Simulation summary

compound; symmetry; theory; V/N [Å³ per atom]; expt.
Pd2Cu4Ag; Cm, No. 8; r2SCAN; 13; -
Cd5PbS6; C2/m, No. 12; HSE06; 21; -
SrGe2 (strontium digermanide); R-3m, No. 166; PET-OMAD-S (machine-learned potential); 25; SrGe2 (P-3m1): volume = 25.11 Å³/atom (diffraction)
ZnCdSb2Te4Cl2; C2/m, No. 12; HISS; 31; -
TiSn2TaSe3S5; Pm, No. 6; rev-vdW-DF2; 23; -
Ag2HgSeI2; Cmc2_1, No. 36; PBEsol; 31; -
SrAuP; P213; r2SCAN; 24; -
Pb4CdSe3Te2; C2/m, No. 12; SevenNet-0 (machine-learned potential); 31; -